Calculated properties

formula & symmetry & case & functional & remark & result & measured \\
\hline
Li2HgSnSeTe3 & Cm & - & DD-r2SCANH & - & computed band-gap energy 1.5 eV & - \\
Au3TaTe4 & P-43m, cubic & - & TPSSh & - & computed band-gap energy 1.7 eV & - \\
YAgO2 & C2/m & - & r2SCAN+D3(BJ)-ATM & - & conduction-band effective mass 0.62 m₀ & - \\
AlCo2Cu & I4/mmm, tetragonal & - & r2SCAN & - & computed band-gap energy 0.0 eV & - \\
C2Sc2V & C2/c, monoclinic & - & r2SCAN & - & E_form -0.7 eV atom⁻¹ & - \\
MoRu4Ti3 & P4/mmm, tetragonal & - & PBEsol & - & E_form -0.5 eV atom⁻¹ & - \\
Au2InO6Sc & P2/m, monoclinic & - & PBEsol & - & computed minimum direct energy gap 0.744 eV & - \\
BaNi2ScSi2 & P4mm, tetragonal & - & PBEsol & - & E_form -0.6 eV atom⁻¹ & - \\
bismuth tantalate & I41/a, tetragonal & - & HSE06 & - & mean atomic volume 13 Å^3/atom & BiTaO4 (Pnna): volume = 13.72 Å³/atom (diffraction) \\
PbSe5Sn4 & I4/m, tetragonal & under an applied pressure of 2 GPa & MACE-MPA-0 (machine-learned potential) & - & min. optical phonon freq. at Γ (imag. as negative) 40.98 cm^-1 & - \\
AsGaNa & C2/m, monoclinic & under an applied pressure of 6 GPa & HSE12 & - & computed minimum direct energy gap 1.672 eV & - \\
HfMo3S5Te3 & P3m1, trigonal & - & rVV10 & - & E_form -0.7 eV atom⁻¹ & - \\
Al2HfMgO6 & R3, rhombohedral & at the lattice parameters of MgGa2HfO6 & MVS & - & computed minimum direct energy gap 5.985 eV & - \\
HfRu2Zr & P4/mmm, tetragonal & at the lattice parameters of ZrTaRu2 & r2SCAN & - & nearest-neighbor distance averaged over all atoms 2.774 Å; ⟨dNN⟩ (Hf site, 8-fold coordination) 2.768 Å & - \\
CdMg2O5Zn2 & I-4m2, tetragonal & - & HSE06 & - & E_form -1.9 eV atom⁻¹ & - \\
IrRbS2 & R-3m, rhombohedral & - & optB88-vdW & without LO-TO splitting & highest phonon wavenumber at q = 0 (without LO–TO splitting) 337 cm^-1 & - \\
Ba2GeS4 & Ama2, orthorhombic & at the lattice parameters of Ba2SiS4 & r2SCAN & - & static relative permittivity 11 & - \\
CuNiTaZn & F-43m, cubic & - & HSE06 & - & computed band-gap energy 0.0 eV & - \\
PbBi2HfO6 & R3 & - & HSE06 & - & computed minimum direct energy gap 3.598 eV & - \\
Al5N2As3 & R3m & at 3 GPa & PBEsol & - & electronic density of states near the Fermi level (within about 0.2 eV) 0.104 states/eV per atom & - \\
STeZn2 & P3m1, trigonal & +3% strain applied along the [0001] axis & r2SCAN & - & mean atomic volume 24 Å^3/atom & - \\
AgBaSbSe3 & P21/m, monoclinic & - & PBEsol & doubtful & harmonic mean of the directional hole effective masses 0.862 m₀ & - \\
Al3V2 & C2/m, monoclinic & - & r2SCAN+SOC & - & electronic density of states near the Fermi level (within about 0.2 eV) 0.343 states/eV per atom & - \\
B2LuRh3 & P6/mmm, hexagonal & - & PBEsol+SOC & - & electronic density of states near the Fermi level (within about 0.2 eV) 0.378 states/eV per atom & - \\
Cl2F2V & P2/c, monoclinic & under an applied pressure of 3 GPa & r2SCAN+D3(BJ) & without LO-TO splitting & highest phonon wavenumber at q = 0 (without LO–TO splitting) 585 cm^-1 & - \\
SSb4SeTe4 & Cm, monoclinic & - & r2SCAN+D3(BJ) & - & mean atomic volume 30 Å^3/atom & - \\
AuGe2NiY & I-4m2, tetragonal & - & HSE06 & - & computed band-gap energy 0.0 eV & - \\
NbSn2 & I4/mcm, tetragonal & - & vdW-DF2 & - & E_form 0.1 eV atom⁻¹ & - \\
barium oxide & P63mc, hexagonal & at the lattice parameters of PbO & r2SCAN+rVV10 & without LO-TO splitting & highest phonon wavenumber at q = 0 (without LO–TO splitting) 410 cm^-1 & unstrained BaO (Fm-3m): highest zone-centre phonon = 146 cm⁻¹ (infrared TO mode) \\
CFe3Pd & Pm-3m, cubic & - & SCAN & - & mean atomic volume 11 Å^3/atom & - \\
Hf2N & Pnnm & - & rev-vdW-DF2 & without LO-TO splitting & highest phonon wavenumber at q = 0 (without LO–TO splitting) 551 cm^-1 & - \\
wurtzite zinc sulfide & P63mc, hexagonal & +6.75% shear, axes [1-100] and [0001] & PBEsol & - & strain energy 7.759 meV atom⁻¹; tangential stress 1.906 GPa & - \\